First-principles data

compound, space group, functional, result, measured
YNi3ZnB, P6/mmm, DFT-r2SCAN, absorption of a small sphere in water (400 to 700 nm) 20 μm²/μm³; absorption of a small sphere in water (700 to 1350 nm) 5.3 μm²/μm³, -
H2Te2S4, P1, r2SCAN+rVV10, formation energy 0.00 eV per atom, -
Zn5AgRh4, P4/mmm, DFT-r2SCAN, calculated band gap 0.00 eV, -
C11H16N4O5, P21, r2SCAN+rVV10, nearest neighbours (H–N) 1.02 Å; nearest neighbours (H–O) 1.02 Å; nearest neighbours (C–H) 1.08 Å; nearest neighbours (C–O) 1.23 Å; nearest neighbours (C–N) 1.33 Å; nearest neighbours (C–C) 1.37 Å, -
Ga3Co6Fe, P2_1/m, DFT-r2SCAN, states at the Fermi level per eV per atom of its element (Fe 3d) 0.10; states at the Fermi level per eV per atom of its element (Co 3d) 0.27; states at the Fermi level per eV per atom of its element (Ga 4s) 0.034; states at the Fermi level per eV per atom of its element (Ga 4p) 0.15, -
CdSbAt, P2_1/m, r2SCAN+rVV10, formation energy -0.26 eV per atom, -
Pt2La2Si, Immm, DFT-r2SCAN, states at Fermi level with spin-orbit coupling 0.43 per eV per atom; cohesive energy with spin-orbit coupling 5.64 eV/atom, -
WP2O7, Pa-3, r2SCAN+U, magnetic moment 0.00 μB per atom, -
CuSO4·3H2O, Cc, r2SCAN+rVV10, formation energy -1.17 eV per atom, formation enthalpy = -1685 kJ/mol for CuH6SO7 (at 298 K)
TaHgI6, C2/m, r2SCAN+rVV10, electron effective mass 0.34 electron masses, -
MoNaO3F, P2_1/m, DFT-r2SCAN, field gradient Vzz (Na) 0.63 ×10²¹ V/m²; field gradient's asymmetry (Na) 0.03; quadrupole coupling size (Na) 1.59 MHz; highest NQR line (Na) 0.795 MHz; field gradient Vzz (Mo) 8.26 ×10²¹ V/m²; field gradient's asymmetry (Mo) 0.97, -
Zn13Eu, Fm-3c, DFT-r2SCAN, elastic constant (C11) 182 GPa; elastic constant (C12) 40.2 GPa; elastic constant (C44) 50.1 GPa, -
C36 Mg2Th, P6_3/mmc, DFT-r2SCAN, formation energy 0.00 eV per atom, "Mg2Th (phase not stated): formation enthalpy = -7.5 kcal/mol, or -0.108 eV/atom (298 K)"
Sn3Pd12Ge, P4/mmm, DFT-r2SCAN, reflectance (450 nm) 64 %; reflectance (550 nm) 68 %; reflectance (633 nm) 69 %; reflectance (650 nm) 68 %, -
Ga4Zn3Mg2, Fmmm, DFT-r2SCAN, interband ε2 (3 eV) 8.4; interband ε2 (5 eV) 1.6, -
Mo3PtN, Pm-3m, DFT-r2SCAN, interband ε2 (3 eV) 13; interband ε2 (5 eV) 11, -